Computed values

Al3P2As (space group Cm) was studied in PBE (remark: doubtful), where its effective mass of electrons equals 0.32 m_e. Within PBE, tetragonal yttrium orthotantalate (YTaO4) (space group I4_1md) (same cell size and shape as ScTaO4) is found to have a calculated minimum vertical band gap of 3.841 eV. Measurements on unstrained YTaO4 (C2/c) find a band gap of 5.0 eV (transmittance).